Simulation summary

| Crystal | Symmetry | Case | Theory | Volume [Å³/atom] | experiment |
|---|---|---|---|---|---|
| monoclinic Na$_2$YBiO$_4$ | P2/m, No. 10 | at 7.5 gigapascals | DFT (r2SCAN) | 13.3 | - |
| Sr2CoCu | R3m | - | MACE-MPA-0 (machine-learned potential) | 30.4 | - |
| monoclinic Li$_2$MgSnS$_4$ | P2/m, No. 10 | - | HISS | 17.7 | - |
| monoclinic K$_2$Cd$_2$SSe$_2$ | C2/m, No. 12 | - | DFT (r2SCAN) | 29.8 | - |
| triclinic BeZnI$_3$Br | P1, No. 1 | - | HSE06+D3(BJ) | 32.8 | - |
| trigonal RbScSbH | P3m1, No. 156 | - | DFT (LDA) | 28.3 | - |
| tetragonal titanium disulfide | I4/m, No. 87 | - | GFN1-xTB (tight binding) | 21.4 | TiS2 (C2/m): volume 39.12 Å³/atom (diffraction) |
| tetragonal MgHgZn$_2$S$_4$ | P$\bar{4}$m2, No. 115 | - | DFT (r2SCAN) | 21.8 | - |